First-principles data

According to r2SCAN+D3(BJ), Hf2TiS4Se2 (space group Cm, #8) (remark: without LO-TO splitting) has a highest Γ-point phonon frequency of 329 cm^-1.
At the r2SCAN meta-GGA level, Mn3Pt (space group Pm-3m, #221) shows a magnetic moment per atom of 3.07 μB per atom.
At the r2SCAN meta-GGA level, In3B2P4Sb (space group R3m, #160) shows an electronic DOS in a window of about ±0.2 eV centered on the Fermi energy of 0.214 states/eV per atom.
According to DFT-LDA, Ti6Nb3NiPd2 (space group Cmmm) has an electronic DOS in a window of about ±0.4 eV centered on the Fermi energy of 1.060 states/eV per atom.
According to rVV10, LuHAt2 (space group P63/mmc, #194) (remark: without LO-TO splitting) has a highest Γ-point phonon frequency of 843 cm^-1.
According to r2SCAN meta-GGA, Na2SrPbBr6 (space group R3, #146) (remark: without LO-TO splitting) has a highest Γ-point phonon frequency of 155 cm^-1.
According to SevenNet-l3i5 (machine-learned potential), Mg2LuAg (space group F-43m, #216) has a softest optical mode frequency at q = 0 (negative if unstable) of 74.55 cm^-1.
At the r2SCAN meta-GGA level, RaSrF2 (space group R-3m, #166) shows an atomic volume of 30.3 A^3/atom.
According to HSE06 hybrid DFT, TeO2 (space group C2) (at 4.5 GPa) has an atomic volume of 14.1 A^3/atom. Experiment gives TeO2 (P41212) at ambient pressure a volume of 14.66 Å³/atom (diffraction).
At the r2SCAN meta-GGA level, In2SSeTe (space group Cm, #8) (remark: without LO-TO splitting) shows a highest Γ-point phonon frequency of 289 cm^-1.
At the GGA-PBEsol level, LaGaAl3 (space group I4mm) shows an electronic DOS in a window of about ±0.2 eV centered on the Fermi energy of 0.467 states/eV per atom, a G_VRH of 33.48 GPa, a VRH Young's modulus of 87.70 GPa, a C11 of 104.3 GPa, a C12 of 64.51 GPa and a C13 of 58.96 GPa.
At the GGA-PBEsol level, ZnIn2TiO6 (space group R3) (-4.5% uniaxial strain along [0001], other dimensions held) (remark: without LO-TO splitting) shows a highest Γ-point phonon frequency of 684 cm^-1.
At the DFT-LDA level, NiSi2 (space group Fm-3m) shows an electronic DOS in a window of about ±0.4 eV centered on the Fermi energy of 0.275 states/eV per atom.
At the r2SCAN meta-GGA level, ZrNi6Al (space group P4/mmm, #123) shows an atomic volume of 11.9 A^3/atom.
According to r2SCAN meta-GGA, Ba3In2O6 (space group I4/mmm, #139) (ε_biax = -1% in the (110) plane) has an atomic volume of 17.1 A^3/atom. When unstrained Ba3In2O6 (I4/mmm) is measured, the volume is 17.33 Å³/atom (diffraction).
At the rVV10 level, VCdI4 (space group C2/m, #12) shows a softest optical mode frequency at q = 0 (negative if unstable) of 49.01 cm^-1.
At the rev-vdW-DF2 level, ZrAl2Si (space group Cmcm, #63) shows an enthalpy of formation of -0.42 eV atom⁻¹.
According to HISS, MgZn3O4 (space group P-43m) has an atomic volume of 11.7 A^3/atom.
At the HSE06 hybrid DFT level, Zn2Al (space group I4/mmm, #139) shows a calculated energy band gap of 0.00 eV.
According to HSE06 hybrid DFT, Zr2TaNb5Se12 (space group P1, #1) has an atomic volume of 24.0 A^3/atom.
According to r2SCAN meta-GGA, alpha-V2O5 (ε_biax = -1.5% in the (100) plane) (remark: without LO-TO splitting) has a highest Γ-point phonon frequency of 1053 cm^-1. As measured, unstrained V2O5 (layered V2O5 (PDF 41-1426), Pmmn) has a highest zone-centre phonon of 996 cm⁻¹ (powder, operando Raman spectroscopy).
According to WC, BN (space group F-43m) (+0.75% shear strain between [110] and [001]) has a calculated energy band gap of 4.33 eV. When unstrained BN (cubic, F-43m) is measured, the band gap is 6.4 eV.
According to GGA-PBEsol, CaZrGeO5 (space group C2/c) (+1.6% biaxial strain in the (001) plane) has a calculated direct band gap of 3.664 eV.
At the r2SCAN meta-GGA level, La6Sn3O2 (space group I4/mmm, #139) shows a cell length a of 4.926 angstrom, a cell parameter along the c axis of 26.54 angstrom, a crystal density of 6.300 g/cm^3 and a mean distance to the closest neighbouring atom of 2.723 angstrom.
At the PBEsol+DMFT level, SrIrPdGa2 (space group I-4m2, #119) shows a calculated energy band gap of 0.00 eV.
At the r2SCAN meta-GGA level, scheelite-type ScVO4 (ε_biax = +1.5% in the (001) plane) shows a strain energy per atom of 4.893 meV per atom and an avg. in-plane stress (+ = tension) of 4.864 GPa.
At the r2SCAN meta-GGA level, GaAlB2N4 (space group Amm2) (-1.5% biaxial strain in the (001) plane) shows a softest optical mode frequency at q = 0 (negative if unstable) of 200.3 cm^-1.
At the MACE-MPA-0 (machine-learned potential) level, Sr2CrWO6 (space group I4/m) shows an atomic volume of 12.7 A^3/atom.
According to r2SCAN meta-GGA, Sc2InYN4 (space group P4mm, #99) has an enthalpy of formation of -1.55 eV atom⁻¹.
According to GGA-PBEsol, GeSiC (space group P-3m1) has a cell length a of 3.380 angstrom, a cell parameter along the c axis of 8.815 angstrom, a crystal density of 4.292 g/cm^3 and a mean distance to the closest neighbouring atom of 1.952 angstrom.
According to GGA-PBEsol, CaNiAgSi2 (space group I-4m2, #119) (remark: without LO-TO splitting) has a highest Γ-point phonon frequency of 403 cm^-1.
According to PET-MAD-S 1.6 (machine-learned potential), TiGeO4 (space group Cmmm, #65) (+1.5% [001] uniaxial strain, lateral dimensions fixed) has a strain energy per atom of 3.441 meV per atom and a uniaxial tensile stress (negative in compression) of 7.337 GPa.